formula; symmetry; case; method; remark; result; experimental value
Y6In2GaP3; No. 12; (010) plane strained biaxially by +0.5%; PET-OMat-S (machine-learned potential); -; lowest ω_opt(Γ) (< 0 if imaginary) 45.53 1/cm; -
HfZr2MoN4; P3m1; -; rev-vdW-DF2; -; cell volume per atom 11.3 A^3/atom; -
Zn3AsBrCl2; No. 6; -; PBEsol; doubtful; static dielectric constant κ 9.2; -
Ba2AsTaO6; No. 225; -; WC; -; orientationally averaged effective hole mass (harmonic average) 0.332 mₑ; -
Y2Fe2CSi2; No. 12; -; LDA; -; cell volume per atom 14.6 A^3/atom; -
AgPbAsO4; No. 2; -; HSE06; -; "calculated lowest direct bandgap 3.701 eV; orientationally averaged effective hole mass (harmonic average) 2.183 mₑ"; -
Al2GaAs3; No. 146; -; r2SCAN; -; frequency of the highest optical mode at Γ in the computed cell 361.5 1/cm; -
Sn3Se4Te2; No. 164; -; LDA; doubtful: it relaxed to a cell whose proportions differ from the given one's by over 8%; density of electronic states g(E) within roughly 0.2 eV on either side of the Fermi level 0.347 states/eV per atom; -
KGaO2; No. 194; -; AM05; -; "mean high-frequency relative permittivity 3.713; zero-frequency electronic refractive index (directional average) 1.927; birefringence (ne − no) -0.092"; -
Mg2Si2Bi3Sb; No. 5; -; PBEsol; -; avg. NN distance at the Mg site (4 neighbors) 2.867 angstrom; -
MgSc2O4; Fd-3m; -; r2SCAN; without LO-TO splitting; highest optical phonon frequency at Γ 629 1/cm; -
Y10PN; No. 10; (001) plane strained biaxially by +3%; optB88-vdW; -; "density of electronic states g(E) within roughly 0.4 eV on either side of the Fermi level 1.317 states/eV per atom; strain energy per atom 17.79 meV per atom; avg. in-plane stress (+ = tension) 3.062 GPa"; -
L12 ZrIr3; -; -; PET-OMAD-S (machine-learned potential); without LO-TO splitting; highest optical phonon frequency at Γ 209 1/cm; -
Ta4NbN5; No. 187; -; PBEsol; -; bulk modulus B0 359 GPa; -
Ir3Zn; No. 139; -; PBEsol; -; "C13 236.3 GPa; C33 454.8 GPa; C44 176.7 GPa; direction-averaged ωp 5.174 eV; unscreened plasma energy in the basal plane 5.609 eV; Drude plasma energy ħω_p along the c axis 4.172 eV"; -
Sn2GeSi5; No. 156; (0001) plane strained biaxially by +1.6%; GFN1-xTB (tight binding); -; "strain energy per atom 4.552 meV per atom; avg. in-plane stress (+ = tension) 1.853 GPa"; -
MgCd2Zn2S5; No. 44; (001) plane strained biaxially by -1%; HSE06; -; "calculated lowest direct bandgap 2.747 eV; strain energy per atom 0.953 meV per atom; avg. in-plane stress (+ = tension) -0.683 GPa"; -
β-MoGe2; No. 139; -; HSE06; -; cell volume per atom 14.8 A^3/atom; MoGe2 (Pnma): volume = 15.65 Å³/atom (diffraction)
In2PbBr2I2; No. 12; (100) plane strained biaxially by +1.6%; CHGNet 0.3.0 (machine-learned potential); -; "strain energy per atom 0.604 meV per atom; avg. in-plane stress (+ = tension) 0.145 GPa"; -
Sn3PtS6Se2; No. 156; uniaxially strained by -1.2% along [11-20]; rVV10; without LO-TO splitting; highest optical phonon frequency at Γ 329 1/cm; -
Sr3Al2O6; I4/mmm; -; PBEsol; -; cell volume per atom 12.8 A^3/atom; -
Sr2Li2HfSe5; No. 12; -; PET-MAD-S 1.6 (machine-learned potential); -; lowest ω_opt(Γ) (< 0 if imaginary) 39.04 1/cm; -
MgWS4; No. 13; -; PBE0; -; calculated lowest direct bandgap 1.184 eV; -
C15 LaCo2; Fd-3m; -; PBEsol+DMFT; -; "maximum PM-phase persistent d-shell moment 0.477 Bohr magnetons; maximum short-time (τ = 0) d-shell moment 1.530 Bohr magnetons; quasiparticle mass renormalization 1.865"; -